{"formula": "F2Se3Si2", "sg": "Pmn2_1", "xc": "r2SCAN+rVV10", "volume [A^3/atom]": 25.0}
{"formula": "AlO4Sb", "sg": "P-42_1m", "xc": "r²SCAN", "volume [A^3/atom]": 10.2}
{"formula": "O4Sn3", "sg": "P2_1/c", "xc": "r2SCAN+rVV10", "volume [A^3/atom]": 16.1}
{"formula": "Mg2Pm", "sg": "Fd-3m", "xc": "r²SCAN", "volume [A^3/atom]": 26.8}
{"formula": "BePaRh3", "sg": "Pm-3m", "xc": "r²SCAN", "volume [A^3/atom]": 15.1}
{"formula": "L12 AgPd3", "xc": "r²SCAN", "volume [A^3/atom]": 15.4}
{"formula": "RbMgBO3", "sg": "P213", "xc": "r²SCAN", "volume [A^3/atom]": 13.9}
{"formula": "SrCCl", "sg": "C2/m", "xc": "r2SCAN+rVV10", "volume [A^3/atom]": 23.3}
{"formula": "Al(OH)2Cl·2H2O", "sg": "C2/c", "xc": "r2SCAN+rVV10", "volume [A^3/atom]": 10.1, "experiment": "volume 10.30 Å³/atom (296 K, diffraction)"}
{"formula": "AuSb2Sm", "sg": "P4/nmm", "xc": "r2SCAN+rVV10", "volume [A^3/atom]": 24.6}
{"formula": "Cu2HfTe4Zn", "sg": "I-42m", "xc": "r2SCAN+D4", "volume [A^3/atom]": 28.2}
{"formula": "LaN3W", "sg": "R3c", "xc": "r²SCAN", "volume [A^3/atom]": 13.0}